Calculated properties

GdYRu2Pd2 in Pmma (2 + 2 superlattice) was studied in r2SCAN, where its net magnetization equals 1.18 Bohr magnetons per atom.

Within r2SCAN, Pt2Pd2Ni2AlGa in #47 (superlattice with 1/1 periodicity) is found to have a net magnetization of 0.21 Bohr magnetons per atom.

Within HISS, GdErB3C2 in #47 (superlattice with 2/2 periodicity) is found to have a net magnetization of 1.47 Bohr magnetons per atom.

Within vdW-DF-cx, RuCoCuGa in #99 is found to have a net magnetization of 0.36 Bohr magnetons per atom.

Within vdW-DF-C09, KFeO3 in #221 is found to have a net magnetization of 0.80 Bohr magnetons per atom.

Within TM, CoNi in #129 (superlattice with 4/4 periodicity) is found to have a net magnetization of 1.17 Bohr magnetons per atom. As measured, CoNi (alloy, Fm-3m) has a saturation moment per atom of 1.235 μB (magnetic induction).

Within PBEsol+SOC, Y2MoO2 in #139 is found to have a net magnetization of 0.75 Bohr magnetons per atom.

Cs2MnCdBr6 in #187 (superlattice with 2/2 periodicity) was studied in SOGGA (remark: not the ground state), where its net magnetization equals 0.50 Bohr magnetons per atom.

Within SCAN+rVV10, MnCo3Ga2 in #65 is found to have a net magnetization of 0.93 Bohr magnetons per atom.

Fe2CoNi4W in #123 (superlattice with 2/2 periodicity) was studied in GAM, where its net magnetization equals 0.85 Bohr magnetons per atom.

Co2NiPtCu6 in Pm was studied in r2SCAN, where its net magnetization equals 0.35 Bohr magnetons per atom.

BaEuZn4Si3Ge in Amm2 (1 + 1 superlattice) was studied in MGGAC, where its net magnetization equals 0.69 Bohr magnetons per atom.

Within TM, VFe in #221 is found to have a net magnetization of 0.40 Bohr magnetons per atom. Measurements on it find a saturation moment per atom of 0.49 μB (CuZn type, 0 K, ordered state).

Within rVV10, CoNi3Se4 in #215 is found to have a net magnetization of 0.18 Bohr magnetons per atom.

CoPd2InSb in #187 was studied in PBEsol (remark: doubtful), where its net magnetization equals 0.05 Bohr magnetons per atom.

Within PBEsol, Ta4V2FeRu in P4/mmm (2 + 2 superlattice) is found to have a net magnetization of 0.03 Bohr magnetons per atom.